Simulation summary

According to r2SCAN+rVV10, rhombohedral SrCu (R-3m) has a computed VBM–CBM gap of 0.00 eV.
According to HSE06, a chemically disordered alloy of (In0.25Sc0.75)2O3 (Ia-3) has a computed VBM–CBM gap of 5.09 eV.
According to HSE06, a chemically disordered alloy of ZnS0.923O0.077 (F-43m) has a computed VBM–CBM gap of 2.92 eV.
At the r2SCAN level, orthorhombic Ta2NbC3 (Immm) shows a computed VBM–CBM gap of 0.00 eV.
According to HSE06, a chemically disordered alloy of Bi2Te2.267Se0.733 (R-3m) has a computed VBM–CBM gap of 0.81 eV.
According to r2SCAN, B2 WMo (Pm-3m) has a computed VBM–CBM gap of 0.00 eV.
At the HSE06 level, a random alloy of YNb0.9Ta0.1O4 (C2/c) shows a computed VBM–CBM gap of 5.25 eV.
According to HSE06, a chemically disordered alloy of Ba₀.₆₃₁Ca₀.₃₆₉O (Fm3̄m) has a computed VBM–CBM gap of 3.80 eV.
According to r2SCAN, rhombohedral Zn5Se4S (R3m) has a computed VBM–CBM gap of 1.89 eV. Measurements on ZnS0.2Se0.8 (P63mc) find a band gap of 2.84 eV (nanostructure, UV-vis absorption edge).
At the HSE06 level, a random alloy of Cu2ZnSi0.5Sn0.5S4 (Pmn21) shows a computed VBM–CBM gap of 1.76 eV. Measurements on undoped Cu2ZnSi0.5Sn0.5S4 (alloy, I-4) find a band gap of 1.7 eV (optical gap).
According to HSE06, a chemically disordered alloy of Ba4GeAs2P2 (P-43n) has a computed VBM–CBM gap of 1.53 eV.
According to HSE06, a chemically disordered alloy of Ni0.25Mn0.75MoO4 (P2/c) has a computed VBM–CBM gap of 2.46 eV.